- Sr2SnO4 (space group P42/ncm), Rh substituting for Sr, 1 in 8: MGGAC calculated widest band gap in the vicinity of the Fermi level 1.240 eV, calculated E_LUMO − E_HOMO 1.240 eV; vs lab value: undoped Sr2SnO4 (Cmce): optical gap = 4.6 eV (roughly, at an unstated temperature, by optical absorption)
- orthorhombic Cu2InSn (space group Pmmn): GGA-PBEsol density of states within about 0.2 eV of the Fermi energy 0.341 states/eV per atom, shear modulus (VRH average) 34.20 GPa, polycrystalline Young's modulus (Hill) 91.23 GPa, Poisson's ratio νH in the Hill approximation 0.334, longitudinal wave velocity of the polycrystalline aggregate 4.077 km s⁻¹, speed of sound (shear waves, polycrystal) 2.036 km s⁻¹
- monoclinic W2Mo2Co (010) (space group Cm), t_film = 4.7 Å: HSE E_vac − EF 3.75 eV
- monoclinic Ga5Al3N4P4 (space group Pm): AM05 calculated E_LUMO − E_HOMO 0.000 eV
- Ir8SiGe3 (space group Pm): r²SCAN calculated band gap 0.00 eV
- orthorhombic WMoS3Se (space group Pmn2_1), two-dimensional structure, 3-layer: rVV10 (remark: doubtful) valence band maximum below the vacuum level 5.78 eV
- orthorhombic SrLa5Au6 (space group Cmmm): GGA-PBEsol ΔEf -0.73 eV atom⁻¹
- orthorhombic Pd3Se (110) (space group Cmcm), t_film = 9.1 Å: r²SCAN E_vac − EF 5.01 eV
- orthorhombic Ni5Ge (110) (space group Cmme), t_film = 4.0 Å: AM05 magnetic moment 0.29 μ_B/atom
- orthorhombic La2Ni3PtSi2Ge2 (space group I2_12_12_1): mBEEF density of states within about 0.4 eV of the Fermi energy 0.561 states/eV per atom
- Ga8PAs7 (space group R3), Ge substituting for Ga (site 2 of 4), 1 in 16: r²SCAN a 9.842 Å, c 11.95 Å, average distance from the dopant site to its 4 nearest neighbors 2.546 Å, ΔV/V (per-atom volumes) 0.491 %
- monoclinic TaV5C4 (100) (space group C2/m), t_film = 12.3 Å: r²SCAN E_vac − EF 4.40 eV
- rhombohedral MgLa2NbO6 (space group R-3): SevenNet-0 (machine-learned potential) lowest zone-centre optic mode frequency (negative when imaginary) -25.67 cm⁻¹
- cubic Cu4InSb (space group F-43m): PET-MAD-S 1.6 (machine-learned potential) atomic volume 15.2 Å³/atom
- orthorhombic WVO4 (100) (space group Pmn2_1), t_film = 5.6 Å: r²SCAN magnetic moment 0.33 μ_B/atom
- hexagonal Zr3Ir2AuAl3 (10-10) (space group P-62m), t_film = 12.6 Å: HSE E_vac − EF 3.95 eV